Calculated properties

HSE06 predicts that antisite selenium on the boron sublattice (Se(B)) in B₂Cu₂S₃Se (C2) has a (2-/3-) level relative to the valence band maximum of 2.22 eV and a (2-/3-) level's depth below the conduction band minimum of 0.35 eV.
r2SCAN with HSE06 band edges gives a chlorine-on-oxygen substitution (Cl(O)) in BaNb₂O₆ (Pbam) (site 4h at 0.2 0.54 0.5) (remark: further charges may be stable) an emission FWHM at room temperature for hole capture in charge state 0 of 0.62 eV.
r2SCAN with HSE06 band edges predicts that a native oxygen interstitial (Oᵢ) in delafossite AgO₂Rh (in the growth that favours it most) has a formation energy in the 0 charge state with the Fermi level at the valence band maximum of 2.96 eV.
HSE06 gives a silver vacancy (V(Ag)) in AgCuO₂ (C2/m) a (0/-) level relative to the valence band maximum of 0.10 eV and a (0/-) level's depth below the conduction band minimum of 0.79 eV.
HSE06 predicts that the random-alloy phase of AlₓRh₁₋ₓP (x = 0.933) (F4̄3m) has a calculated energy band gap of 0.60 eV.
r2SCAN with HSE06 band edges predicts that P on Si's site in Zn2GeSiN4 (P21) (in equilibrium with the phases into which the crystal would decompose) has a formation energy in the +1 charge state with the Fermi level at the valence band maximum of -2.17 eV and a formation energy in the 0 charge state with the Fermi level at the valence band maximum of 1.95 eV.
r2SCAN with HSE06 band edges predicts that Cl on Se's site in BiCoSe (P213) has a (+/0) level relative to the valence band maximum of 0.79 eV and a (+/0) level's depth below the conduction band minimum of 0.03 eV.
HSE06 gives hydrogen at an interstitial site (Hᵢ) in Ba₃Nb₂O₁₈P₄ (P1̄) a (+/0) level relative to the valence band maximum of 3.40 eV and a (+/0) level's depth below the conduction band minimum of 1.50 eV.
r2SCAN+rVV10 with HSE06 band edges predicts that a native tungsten interstitial (Wᵢ) in Cl₂O₂W (Pmc2₁) has a (4+/3+) level relative to the valence band maximum of 1.39 eV, a (4+/3+) level's depth below the conduction band minimum of 1.80 eV, a (3+/2+) level relative to the valence band maximum of 2.57 eV and a (3+/2+) level's depth below the conduction band minimum of 0.63 eV.
r2SCAN gives interstitial palladium diffusion in BN (zinc-blende, q = 0) (remark: this method missed its lab check) a barrier to long-range migration in 3D of 2.34 eV.
r2SCAN with HSE06 band edges gives copper at an interstitial site (Cuᵢ) in alpha-O₄SZn (remark: further charges may be stable; By its imaginary polar vibration the perfect crystal would distort at 0 K, and these numbers are for the undistorted form) a (3+/2+) level relative to the valence band maximum of 0.21 eV, a (3+/2+) level's depth below the conduction band minimum of 6.02 eV, a (2+/+) level relative to the valence band maximum of 2.40 eV and a (2+/+) level's depth below the conduction band minimum of 3.83 eV.
r2SCAN with HSE06 band edges predicts that interstitial Cr in zinc-blende GaAs (F-43m) (remark: further charges may be stable) has a (2+/+) level relative to the valence band maximum of 0.11 eV and a (2+/+) level's depth below the conduction band minimum of 1.24 eV.
r2SCAN predicts that the complex formed by fluorine at an interstitial site and fluorine at an interstitial site (Fᵢ–Fᵢ) in zinc blende Si₀.₅Ge₀.₅ (an ordered alloy) (remark: F_i–F_i(0) can rearrange into a lower defect; at or just beyond a band edge in HSE06) has a (0/2-) level relative to the valence band maximum of 0.87 eV.
r2SCAN with HSE06 band edges gives hydrogen at an interstitial site (Hᵢ) in alpha-La₂O₉W₂ an emission FWHM at room temperature for hole capture in charge state 0 of 0.68 eV.
r2SCAN+rVV10 predicts that the random-alloy phase of SnₓCr₁₋ₓSe₂ (x = 0.952) (P3̄m1) has a mixing energy of 6.7 meV per atom, a symmetric Margules parameter W of 0.441 eV per shared site, a net magnetic spin moment μ_spin of 0.04 μB/atom, a mass per unit volume of 5.85 g cm⁻³ and a unit-cell volume increase over the Vegard value of -0.6 %.
r2SCAN with HSE06 band edges predicts that an antimony-on-tin substitution (Sb(Sn)) in monoclinic Cu₂S₃Sn (in the growth that favours it most) (remark: further charges may be stable) has a defect formation energy at mid-gap of 1.16 eV.
RPA+ on r2SCAN's orbitals predicts that N migration by the interstitial mechanism in SiC (4H, charge 0, unpaired electrons: 1) (remark: The program warned of lost_moment; this method missed its lab check) has an activation energy for migration in the (0 0 1) plane of 2.42 eV.
HSE06 gives a nitrogen-on-oxygen substitution (N(O)) in ordered Hg₀.₅Cd₀.₅O (C2/m) (remark: The perfect crystal gains by a distortion that a defect or a carrier set off in another calculation, so it is probably unstable at 0 K, and these numbers are for the undistorted form) a (+/0) level relative to the valence band maximum of 0.63 eV, a (+/0) level's depth below the conduction band minimum of 1.35 eV, a (0/-) level relative to the valence band maximum of 1.58 eV and a (0/-) level's depth below the conduction band minimum of 0.40 eV.
r2SCAN+rVV10 with HSE06 band edges gives a gallium vacancy (V(Ga)) in GaPSiSr₂ (P2₁/m) a (+/0) level relative to the valence band maximum of 0.43 eV and a (+/0) level's depth below the conduction band minimum of 0.01 eV.
r2SCAN gives As₂O₆Pd (101̄0) (P3̄1m) (outermost layer 2 O, subsurface As) a calculated energy gap at the surface of 0.98 eV.
r2SCAN with HSE06 band edges predicts that a barium vacancy (V(Ba)) in AlBa₂NbO₆ (Fm3̄m) (remark: further charges may be stable) has a ZPL energy for electron capture by the -1 charge state of 3.89 eV, a relaxation energy for electron capture in charge state -1 of 1.04 eV, a ⟨ħω⟩ (e⁻ capture, initial q = -1) of 56 meV, a lower bound to the Huang-Rhys S factor for electron capture at a centre in charge state -1 of 18.4, a classical electron capture barrier for charge state -1 of 1.95 eV and an emission peak energy for radiative electron capture in charge state -1 of 2.85 eV.
r2SCAN predicts that the (001) surface of monoclinic InVO4 (C2/m) (ending in O over V and, on the other side, ending in 2 O over In) has an averaged surface energy E_surf of 0.65 J m-2, an occupied surface-state level above the bulk VBM of 0.55 eV and a half the trace of the mean surface stress tensor (tensile positive) of 1.7 N/m.
r2SCAN with HSE06 band edges predicts that Ce on Pb's site in Pb2ZrTiO6 (R3m) (site 3a at 0 0 0.5) (remark: further charges may be stable) has a ZPL energy for electron capture by the +2 charge state of 2.26 eV, a relaxation energy for electron capture in charge state +2 of 0.87 eV, a ⟨ħω⟩ (e⁻ capture, initial q = +2) of 50 meV, a lower bound to the Huang-Rhys S factor for electron capture at a centre in charge state +2 of 17.4, a classical electron capture barrier for charge state +2 of 0.56 eV and an emission peak energy for radiative electron capture in charge state +2 of 1.39 eV.
r2SCAN with HSE06 band edges gives Li on Ca's site in Ca2Zr3O8 (C2/m) (remark: further charges may be stable) an unpaired electron count at charge 0 of 1 and an unpaired electron count at charge -1 of 0.00.
HSE06 predicts that Li₂SeO₄·H₂O (201̄) (P2₁) (outermost layer 2 H (out of O2H2), subsurface O (out of O2H2), O, LiO, LiSe, H2O (out of O2H2), 2 O, 2 O (out of O2H2) and LiSe, from the bulk band edges) has an electron affinity (EA) of 2.10 eV.
r2SCAN+U gives the (10-1) surface of CsVF4 (P2/c) (ending in 3 F over 2 V, from the bulk band edges) an electron affinity (EA) of 4.45 eV.
r2SCAN predicts that LaPd3S4 (Pm-3n) has a nearest-neighbour Pd–S distance of 2.39 Å and a nearest-neighbour La–S distance of 2.93 Å.
r2SCAN+rVV10 gives the (110) surface of vacancy-ordered double perovskite Rb2ZrCl6 (Fm-3m) (ending in half a plane of Cl over Rb2ZrCl2) a Δz of surface Cl (positive away from the slab center) of -0.04 Å.
r2SCAN gives alpha-CaH₂ (001) (outermost layer H, subsurface Ca) a surface energy σ of 0.70 J m-2.
HSE06 predicts that an oxygen vacancy (V(O)) in β-Li₃O₄Ta (site 8f at 0.2 0.12 0.37) (remark: further charges may be stable) has a (2+/+) level relative to the valence band maximum of 3.92 eV, a (2+/+) level's depth below the conduction band minimum of 2.29 eV, a (+/0) level relative to the valence band maximum of 4.64 eV, a (+/0) level's depth below the conduction band minimum of 1.57 eV, a (0/-) level relative to the valence band maximum of 5.35 eV and a (0/-) level's depth below the conduction band minimum of 0.86 eV.
r2SCAN gives MoO₇TeZn₂ (001) (P2₁) (outermost layer ZnO, subsurface O, from the bulk band edges) an electron affinity (EA) of 3.68 eV.
r2SCAN gives the (111) surface of LaB6 (Pm-3m) (ending in 3 B over La) an E_vac − EF of 3.81 eV. Measurements on it find a work function of 2.8 eV (single crystal, (111) face, 300 K, field-emission retarding potential).